At the DFT (PBE) level, Nb2CAl (space group R-3m) shows a cell parameter a of 3.127 Å and a lattice parameter c of 21.13 Å.
At the DFT (PBE) level, Rb2Hf2O5 (space group P4/mmm) shows a cell parameter a of 4.077 Å and a lattice parameter c of 9.154 Å.
At the DFT (PBEsol) level, YbH2 (space group Pnma) shows a cell parameter a of 5.628 Å, a lattice parameter b of 3.480 Å and a lattice parameter c of 6.555 Å. In experiments on it, a = 5.875, b = 3.565, c = 6.781 Å (diffraction, on the paper's own axes).
At the DFT (PBEsol) level, orthorhombic Mo₂Re (space group Fmmm, orthorhombic) shows a cell parameter a of 3.103 Å, a lattice parameter b of 4.410 Å, a lattice parameter c of 13.23 Å, a density of 13.87 g/cm³, an average nearest-neighbor distance ⟨dNN⟩ of 2.689 Å and a shortest interatomic distance d_min of 2.689 Å.
At the DFT (PBE) level, Al substituting for Zn (site 2 of 4) in monoclinic Cd₄Zn₄SeTe₇ (space group Pm, monoclinic) (25% Al doping) shows a cell parameter a of 10.66 Å, a lattice parameter b of 4.587 Å, a lattice parameter c of 10.72 Å, an average nearest-neighbor distance at the 4-coordinate dopant site of 2.710 Å and a change in average atomic volume of 2.296 %.
According to DFT (PBEsol), hexagonal NbMoN₂ (space group P6̄m2, hexagonal) has a cell parameter a of 2.891 Å and a lattice parameter c of 5.673 Å.
At the PBE+D3(BJ) level, Bi substituting for Sn (site 2 of 2) in trigonal TiSn₃Se₈ (space group P3̄m1, trigonal) (sublattice concentration 1/9) shows a cell parameter a of 3.778 Å, a lattice parameter c of 23.69 Å, an average nearest-neighbor distance at the 6-coordinate dopant site of 2.842 Å and a change in average atomic volume of 0.634 %.
According to DFT (PBEsol), tetragonal MoGaAs (space group I4mm, tetragonal) has a cell parameter a of 3.281 Å and a lattice parameter c of 8.346 Å.
According to DFT (PBEsol), trigonal TiTaNb₂C₂ (space group P3m1, trigonal) has a cell parameter a of 3.084 Å and a lattice parameter c of 9.820 Å.
At the DFT (PBE) level, tetragonal Ti₃NbN₄ (space group I4/mmm, tetragonal) shows a cell parameter a of 4.298 Å, a lattice parameter c of 8.587 Å, a density of 6.124 g/cm³, an average nearest-neighbor distance ⟨dNN⟩ of 2.130 Å and a shortest interatomic distance d_min of 2.101 Å.
According to r2SCAN meta-GGA, tetragonal TiVCN (space group P4/mmm, tetragonal) has a cell parameter a of 2.956 Å and a lattice parameter c of 4.242 Å.
At the DFT (PBE) level, Ba2H6CoO6 (space group P21/c) shows a cell parameter a of 5.973 Å, a lattice parameter b of 6.509 Å and a lattice parameter c of 10.30 Å. Experiment gives Ba2H6CoO6 (P21/c) a = 6.085 Å (298 K, diffraction, on the paper's own axes).
At the DFT (PBEsol) level, CuPt-ordered In₂AsSb shows a cell parameter a of 4.460 Å, a lattice parameter c of 21.88 Å, a density of 5.633 g/cm³, an average nearest-neighbor distance ⟨dNN⟩ of 2.686 Å and a shortest interatomic distance d_min of 2.636 Å.
At the DFT (PBEsol) level, CoCu (space group C2/m) shows a cell parameter a of 12.76 Å, a lattice parameter b of 2.448 Å, a lattice parameter c of 4.389 Å, a density of 9.359 g/cm³, an average nearest-neighbor distance ⟨dNN⟩ of 2.412 Å and a β angle of the conventional unit cell of 107.9 °.
At the DFT (PBEsol) level, Li substituting for Na in Na2Ti2Sb2O (space group I4/mmm) (1 in 10) shows a cell parameter a of 4.088 Å, a lattice parameter c of 16.69 Å, an average nearest-neighbor distance at the 6-coordinate dopant site of 2.785 Å and a change in average atomic volume of -0.242 %.
At the DFT (PBEsol) level, Si substituting for As (8-fold site) in rhombohedral RbCd₄As₃ (space group R3̄m, rhombohedral) (sublattice concentration 1/12) shows a cell parameter a of 4.454 Å, a lattice parameter c of 36.60 Å, an average nearest-neighbor distance at the 8-coordinate dopant site of 2.788 Å and a change in average atomic volume of -0.901 %.
According to r2SCAN meta-GGA, Hf substituting for Sn (site 1 of 2) in Sn2Si3GeN8 (space group Pm) (1 in 4) has a cell parameter a of 7.933 Å, a lattice parameter b of 3.083 Å, a lattice parameter c of 8.070 Å, an average nearest-neighbor distance at the 4-coordinate dopant site of 1.996 Å and a change in average atomic volume of 0.370 %.
According to DFT (PBEsol), vanadium substituting for Hf (site 2 of 2) in tetragonal Hf₂GeSiO₈ (space group I4̄, tetragonal) (sublattice concentration 1/4) has a cell parameter a of 4.756 Å, a lattice parameter c of 10.20 Å, an average nearest-neighbor distance at the 8-coordinate dopant site of 2.098 Å and a change in average atomic volume of -2.885 %.
At the DFT (PBEsol) level, Sn substituting for In in cubic AuAgIn (space group F4̄3m, cubic) (sublattice concentration 1/8) shows a cell parameter a of 6.369 Å, an average nearest-neighbor distance at the 4-coordinate dopant site of 2.741 Å and a change in average atomic volume of 0.004 %.
According to DFT (PBEsol), Si substituting for As in CuAu-I-type Ga₂AsSb (sublattice concentration 1/8) has a cell parameter a of 4.164 Å, a lattice parameter c of 5.912 Å, an average nearest-neighbor distance at the 4-coordinate dopant site of 2.426 Å and a change in average atomic volume of -0.500 %.
At the DFT (PBE) level, rhombohedral FeCoPtNi (space group R3m, rhombohedral) shows a cell parameter a of 2.630 Å, a lattice parameter c of 25.32 Å, a density of 12.10 g/cm³, an average nearest-neighbor distance ⟨dNN⟩ of 2.529 Å, a Co–neighbour distance averaged over the 12 closest atoms of 2.609 Å and a Pt–neighbour distance averaged over the 12 closest atoms of 2.665 Å.
At the DFT (PBEsol) level, tetragonal CaPbTi₂O₆ (space group P4mm, tetragonal) shows a cell parameter a of 3.844 Å.
At the DFT (PBEsol) level, tetragonal AlPO₄ (space group I4̄, tetragonal) shows a cell parameter a of 5.020 Å, a lattice parameter c of 7.427 Å, a density of 2.164 g/cm³, an average nearest-neighbor distance ⟨dNN⟩ of 1.579 Å and a P–neighbour distance averaged over the 4 closest atoms of 1.543 Å. In experiments on AlPO4 (berlinite, hexagonal, P3121), the density is 2.618 g/cm³ (X-ray).
According to DFT (PBEsol), orthorhombic WTa₂ (space group Fmmm, orthorhombic) has a cell parameter a of 3.216 Å, a lattice parameter b of 4.615 Å, a lattice parameter c of 13.63 Å, a density of 17.91 g/cm³, an average nearest-neighbor distance ⟨dNN⟩ of 2.751 Å and a shortest interatomic distance d_min of 2.751 Å.